Benchmark for C12H8N4O14Pr2 (C2/c)

Volume. Calculations give 11.65 Å³/atom with r²SCAN+rVV10. In the lab it is 12.00 Å³/atom (293 K, diffraction).